r2SCAN+SOC run on Rh₃Ti (space group P6₃/mmc, No. 194) finished: volume per atom = 14.0 Å3/atom [measured: Rh3Ti (Pm-3m): volume = 13.96 Å³/atom (diffraction)]
PBEsol run on CaMgSe₂ (space group P4/mmm, No. 123), -1.5% equibiaxial strain in (100) finished: volume per atom = 22.4 Å3/atom
SevenNet-l3i5 (machine-learned potential) run on Sc2YAlN4 (space group P3m1) finished: formation energy = -1.49 eV atom⁻¹
HSE06 run on Hf2SiC (space group P63/mmc) finished: electronic density of states near the Fermi level (within about 0.2 eV) = 0.255 states/eV per atom, G_VRH = 118.0 GPa, Young's modulus E in the Hill approximation = 288.1 GPa, second-order elastic constant C11 = 311.0 GPa, second-order elastic constant C12 = 77.42 GPa, second-order elastic constant C13 = 113.2 GPa
PBEsol run on HfSnO4 (space group I-4m2), +1.6% biaxial strain in the (110) plane, other dimensions held finished: strain energy = 7.396 meV per atom, ⟨σ_∥⟩ (tension positive) = 5.562 GPa
r2SCAN run on GaSiSr₂ (space group Amm2, No. 38) finished: volume per atom = 29.4 Å3/atom
PBEsol run on ordered Ga₀.₅Al₁.₅NP (space group P3m1, No. 156), under biaxial strain of +4.5% in the (0001) plane, other dimensions fixed finished: strain energy = 43.93 meV per atom, ⟨σ_∥⟩ (tension positive) = 9.278 GPa
MS-B86bl run on AuCrZr₂ (space group Fm3̄m, No. 225), cell parameters taken from Zr₂MoAu finished: theoretical bandgap = 0.00 eV
HSEsol run on NbPt (space group P4/nmm, No. 129) (remark: without LO-TO splitting) finished: ω_max(Γ) = 262 cm-1
PBEsol run on ordered Sr₁.₅Ca₀.₅Ga (space group P4/mmm, No. 123) finished: lowest zone-center optical phonon frequency (negative if imaginary) = 53.26 cm-1, ab-plane electron-phonon resistivity at 300 K = 46.81 μΩ·cm, c-axis ρ_e-ph at 300 K = 75.07 μΩ·cm, e-ph coupling constant = 0.538, electron mean free path at 300 K = 5.133 nm
PBEsol run on ScTiW (space group Imma, No. 74) finished: formation energy = 0.15 eV atom⁻¹
LAK run on Zr2GaN (space group R3m) (remark: doubtful: it includes the strain energy of another functional's geometry) finished: formation energy = -1.17 eV atom⁻¹
PET-MAD-S 1.6 (machine-learned potential) run on D022 TaAl3 (space group I4/mmm) finished: formation energy = -0.38 eV atom⁻¹ [measured: formation enthalpy = -95.3 kJ/mol (298 K, Knudsen effusion mass spectrometry)]
HSE06 run on WZ InP finished: volume per atom = 25.6 Å3/atom [measured: InP (F-43m): volume = 25.27 Å³/atom (diffraction)]
r2SCAN run on AsMgPSn (space group Cc, No. 9) finished: reciprocal of the direction-averaged inverse hole effective mass = 0.255 m₀, Γ-point frequency of the computational cell's topmost phonon branch = 351.7 cm-1
r2SCAN run on Tl2H2I3Br (space group Fmm2) finished: formation energy = -0.55 eV atom⁻¹